Simulation summary

tungsten (W) / r2SCAN+D3 / longitudinal sound speed c_l 5.33 km s⁻¹ / shear-wave speed 2.94 km s⁻¹ / characteristic Debye temperature Θ 389 K [experimental value: longitudinal speed of sound = 5410 m/s (polycrystal, drawn), transverse speed of sound = 2.86 km/s (298 K), Debye temperature = 310 K (bcc, 298 K)]
CsH2PO4 (P21/m) / HSE06+D3, Reuss's bound, as under hydrostatic pressure / bulk modulus B_0 24 GPa
SmScO3 (Pnma) / BLYP / static k value 29.2 [experimental value: static permittivity = 18 (perovskite, single crystal)]
rock-salt CaTe (Fm-3m), on the r2SCAN+rVV10 structure / G0W0@r2SCAN, plus r2SCAN's shift by spin-orbit coupling / computed min. direct gap 4.14 eV
double perovskite cesium sodium bismuth chloride / vdW-DF-cx / length of lattice vector a 10.859 Å [experimental value: a = 10.839 Å (cubic double perovskite, single crystal, 300 K, X-ray diffraction)]
matlockite-type lead fluorobromide / PBEsol / orientation-averaged shear modulus G 18.5 GPa / E_iso 49.1 GPa / isotropic Poisson's ratio 0.324 / stiffness matrix element C11 79.7 GPa / stiffness matrix element C12 43.4 GPa / stiffness matrix element C13 38.4 GPa
Zr2InC MAX phase (P63/mmc) / optB86b-vdW / atomic volume 18.2 Å3/atom
rhodium (Rh) / rVV10 / bulk modulus B_0 243 GPa [experimental value: bulk modulus = 274.68 GPa]
yttrium orthovanadate (YVO4) (I41/amd) / r2SCAN+D4 (remark: the highest of several in any direction) / ω_LO(q → 0) 973 cm-1
filled skutterudite CeRu4P12 / MS2 / length of lattice vector a 8.034 Å [experimental value: a = 8.038 Å (X-ray diffraction)]
Tl2Hg3Te4 (C2/c) / vdW-DF3-opt2 / enthalpy of formation -0.16 eV/atom
pyrope garnet Mg3Al2Si3O12 / HSE06+D3 / length of lattice vector a 11.353 Å [experimental value: a = 11.459 Å (pyrope, synthetic end member)]
CeB4 (P4/mbm) / PBE / net spin moment 0.00 μ_B/atom
lead hafnate (PbHfO3) (Pbam) / revTPSS / orientation-averaged shear modulus G 76.6 GPa / E_iso 194 GPa / isotropic Poisson's ratio 0.263 / stiffness matrix element C11 207 GPa / stiffness matrix element C12 98.2 GPa / stiffness matrix element C13 60.9 GPa
NaCl-type lanthanum monotelluride / vdW-DF2 / bulk modulus B_0 46 GPa [experimental value: bulk modulus = 60.6 GPa]
Y3Ga5O12 garnet / PBE+D3 / bulk modulus B_0 161 GPa [experimental value: bulk modulus = 175 GPa (garnet, single crystal, from measured elastic constants, Brillouin scattering)]
filled skutterudite PrRu4P12 / r2SCAN+rVV10 / orientation-averaged shear modulus G 112 GPa / E_iso 278 GPa / isotropic Poisson's ratio 0.240 / stiffness matrix element C11 325 GPa / stiffness matrix element C12 105 GPa / stiffness matrix element C13 105 GPa
B2 ruthenium aluminide / r2SCANh / net spin moment 0.00 μ_B/atom
orthorhombic thulium orthoferrite / PBEsol / enthalpy of formation -2.53 eV/atom
CsCdAuS2 (Cmme) / SCAN / computed band gap 2.57 eV [experimental value: CsCdAuS2 (phase not stated): band gap = 3.0 eV]
SmBiW2O9 (Pnma) / SCAN / atomic volume 14.1 Å3/atom [experimental value: volume = 14.09 Å³/atom (293 K, diffraction)]
LuAg2 (I4/mmm) / PBE / enthalpy of formation -0.33 eV/atom
zinc selenide (ZnSe) / r2SCAN, at 300 K with vibrations / atomic volume 22.9 Å3/atom [experimental value: volume = 22.55 Å³/atom (diffraction)]
trigonal magnesium antimonide / r2SCAN0 / enthalpy of formation -0.58 eV/atom [experimental value: formation enthalpy = -71.7 kcal/mol (298 K)]
V2CAs (P63/mmc) / HSE06 / characteristic Debye temperature Θ 677 K [experimental value: Debye temperature = 444 K (211 MAX phase, calorimetric)]
Ba4Ge3S9Cl2 (P63) / PBE0 / computed min. direct gap 4.62 eV [experimental value: band gap = 2.91 eV (hexagonal)]
orthorhombic iron disilicide / HSEsol / characteristic Debye temperature Θ 794 K [experimental value: Debye temperature = 630 K (0 K, calorimetric, heat capacity)]
smithsonite (zinc carbonate) / LDA / stiffness matrix element C33 175 GPa / stiffness matrix element C44 50.5 GPa / stiffness matrix element C66 80.0 GPa
PbCuAsS3 (Pmn21) / HSEsol (remark: of the electrons alone, at long wavelengths) / refractive index n 2.83 / birefringence δ 0.101
CaBi2 (Cmcm) / optB86b-vdW / longitudinal sound speed c_l 2.88 km s⁻¹ / shear-wave speed 1.56 km s⁻¹ / characteristic Debye temperature Θ 164 K [experimental value: Debye temperature = 157 K (orthorhombic ZrSi2 type, single crystal, calorimetric, low-temperature specific heat in 500 Oe)]
nickel orthoborate kotoite / HSEsol / computed min. direct gap 4.83 eV
Ag2MoI4O14 (C2/c) / rev-vdW-DF2 / enthalpy of formation -0.68 eV/atom